Simulation summary

CHGNet 0.3.0 (machine-learned potential) gives rhombohedral ZrNb<sub>3</sub>C<sub>4</sub> (R-3m, No. 166) a volume of 11.8 Å3/atom.

SevenNet-l3i5 (machine-learned potential) gives ScGaO3 (R32) (+1.2% biaxial strain in the (0001) plane) a volume of 11.2 Å3/atom.

GFN1-xTB (tight binding) predicts that trigonal GeBi<sub>4</sub>Te<sub>7</sub> (P-3m1, No. 164) (at a pressure of 6 GPa) has a volume of 27.0 Å3/atom.

PBE predicts that cubic Nd<sub>3</sub>Ni<sub>3</sub>Bi<sub>4</sub> (I-43d, No. 220) has a volume of 24.0 Å3/atom.

PBEsol predicts that karrooite (MgTi2O5) (Cmcm) (-2% biaxial strain in the (100) plane) has a volume of 11.0 Å3/atom. When unstrained MgTi2O5 (Cmcm) is measured, the volume is 11.37 Å³/atom (diffraction).

PET-MAD-S 1.6 (machine-learned potential) predicts that rhombohedral Sb (R-3m) (+1.5% biaxial strain in the (0001) plane) has a volume of 32.1 Å3/atom. When unstrained Sb (R-3m) is measured, the volume is 30.20 Å³/atom (diffraction).

PET-OMAD-S (machine-learned potential) gives monoclinic LiYO2 (P21/c) (-1.2% uniaxial strain along [010]) a volume of 12.7 Å3/atom. Experiment gives unstrained LiYO2 (P21/c) a volume of 12.87 Å³/atom (diffraction).

PBEsol gives trigonal Rh<sub>3</sub>Si<sub>2</sub> (P-3m1, No. 164) (+1% (0001) biaxial strain) a volume of 13.8 Å3/atom.

MACE-MPA-0 (machine-learned potential) predicts that InAuO (Cmme) has a volume of 21.6 Å3/atom.

PBE+D3 predicts that trigonal ordered Cd<sub>0.5</sub>Zn<sub>0.5</sub>S (P3m1, No. 156) has a volume of 22.4 Å3/atom.

r2SCAN predicts that cubic KBH<sub>4</sub> (F-43m, No. 216) (-1% [110] uniaxial strain) has a volume of 12.0 Å3/atom. In experiments on unstrained KBH4 (P42/nmc), the volume is 12.01 Å³/atom (diffraction).

r2SCAN gives orthorhombic ordered Ta<sub>0.5</sub>Nb<sub>0.5</sub>RuCo (Imm2, No. 44) (-0.5% [010] uniaxial strain) a volume of 13.9 Å3/atom.

MACE-MPA-0 (machine-learned potential) predicts that AlB2-type CrB2 (P6/mmm) has a volume of 7.5 Å3/atom. In experiments on it, the volume is 7.82 Å³/atom (diffraction).

PBEsol gives monoclinic ordered Ga<sub>0.5</sub>Al<sub>1.5</sub>O<sub>3</sub> (Cm, No. 8) (-0.8% [001] uniaxial strain) a volume of 9.7 Å3/atom.

r2SCAN+rVV10 predicts that Sc3AlN4 (R-3m) has a volume of 10.5 Å3/atom.

PET-OMat-S (machine-learned potential) predicts that ZrTi (Pm-3m) (at 10 GPa) has a volume of 18.2 Å3/atom.

PBE gives triclinic CsTlAs<sub>2</sub>F<sub>12</sub> (P-1, No. 2) (-2.4% (001) biaxial strain) a volume of 17.4 Å3/atom.

PET-MAD-S 1.6+D3(BJ) (machine-learned potential) gives GaAlAs2 (Cm) (Cm order) a volume of 22.5 Å3/atom.

PET-OMat-S (machine-learned potential) gives TiGeSi (Fdd2) (+1.6% biaxial strain in the (001) plane) a volume of 15.6 Å3/atom.

MACE-MPA-0 (machine-learned potential) predicts that orthorhombic Fe<sub>2</sub>PtNi (Cmmm, No. 65) (-3% (010) biaxial strain) has a volume of 12.6 Å3/atom.

PET-MAD-S 1.6 (machine-learned potential) predicts that tetragonal InCuH<sub>2</sub>O<sub>2</sub> (P-4m2, No. 115) (at a pressure of 6 GPa) has a volume of 10.2 Å3/atom.

PET-MAD-S 1.6 (machine-learned potential) predicts that monoclinic NbMo<sub>3</sub>C<sub>2</sub>N<sub>2</sub> (Pm, No. 6) (-1.6% (010) biaxial strain) has a volume of 10.4 Å3/atom.

WC predicts that rhombohedral BaMn<sub>4</sub>O<sub>8</sub> (R-3m, No. 166) has a volume of 13.2 Å3/atom.

SevenNet-l3i5 (machine-learned potential) gives trigonal YLuO<sub>3</sub> (P3m1, No. 156) a volume of 13.3 Å3/atom.